Calculated properties

[r2SCAN+SOC] Nb2RuTe4 in C2/m, No. 12, (110) facet, 3.5 Å thick film: work function φ = 4.72 eV
[r2SCAN+rVV10] AuAlS2 in P2/c, No. 13, (010) facet, 3.5 Å thick film: theoretical lowest direct band-gap energy E_dir = 2.312 eV
[optB86b-vdW] WNi3 in I4/mmm, (100) surface, 3.5 Å film: near-Fermi-level density of states (DOS, window half-width ≈ 0.2 eV) = 1.341 states/eV per atom
[PET-OMat-S (machine-learned potential)] Fe4CoNiSn6 in Immm, No. 71: volume = 17.7 Å³ per atom
[HSE06 hybrid DFT] CdSe in P4_2/mnm, No. 136, (001) facet, 8.6 Å thick film: electron affinity (EA) = 3.96 eV [lab value: CdSe (wurtzite, P63mc): electron affinity 4.95 eV (300 K)]
[DFT (PBEsol)] β-Si3N4 in P63/m: volume = 10.5 Å³ per atom [lab value: volume 10.39 Å³/atom (200 K, diffraction)]
[r2SCAN meta-GGA] ordered Hf0.5Zr0.5Au in P4mm, No. 99, neutral oxygen interstitial, simulation box of 32 atoms: largest atomic shift in the host crystal = 0.091 Å
[HSE12s] GaAsO4 in C222_1, No. 20, (110) facet, 5.0 Å thick film: theoretical lowest direct band-gap energy E_dir = 5.886 eV